InCr6Y12 (R-3, rhombohedral); DFT (PBE); atomic volume 26.3 Å³ per atom
MgCd2SSe2 (P-3m1); PET-OMat-S (machine-learned potential); bulk modulus B 66 GPa
NaCuS (P4/nmm), +1% biaxial strain in the (001) plane; DFT (PBEsol); atomic volume 16.6 Å³ per atom
In2TeS (Fmmm), +2.4% shear strain between [100] and [010]; MACE-MPA-0 (machine-learned potential); strain energy per atom 0.088 meV atom⁻¹; stress in shear 0.059 GPa
Al2NP (P-3m1, trigonal); rVV10; atomic volume 12.2 Å³ per atom
Bi2LaLi3 (P-3m1, trigonal), (0001) plane strained biaxially by -2%; r²SCAN+D3(BJ)-ATM; atomic volume 23.3 Å³ per atom; vs measured: unstrained Bi2LaLi3 (P-3m1): volume 24.06 Å³/atom (200 K, diffraction)
Ag4ScLu3 (Im-3m, cubic), in the unit cell of ScCd3Ag4; DFT (PBE); mean nearest-neighbour distance 2.945 Å; mean bond length between the Lu site and its 8 nearest neighbours 2.945 Å
monoclinic NaOH (P2_1/m, monoclinic), (001) plane strained biaxially by -1%; DFT (PBE); strain energy per atom 0.721 meV atom⁻¹; average in-plane stress (tensile positive) -1.062 GPa
CoPt (Pm-3m); DFT (PBE); total magnetic moment per atom 1.16 μ_B/atom; vs measured: CoPt (P4/mmm): saturation moment per atom 1.2 μB (magnetization)
MoSSe (P-3m1, trigonal); PET-OMAD-S+D3(BJ) (machine-learned potential); bulk modulus B 76 GPa
Ge3P4 (P63/m); PET-MAD-S 1.6 (machine-learned potential) (remark: without LO-TO splitting); highest-frequency Γ mode without LO–TO splitting 415 cm⁻¹
FeNi2 (I4/mmm); DFT (PBE) (remark: doubtful: it includes the strain energy of another functional's geometry); heat of formation -0.03 eV/atom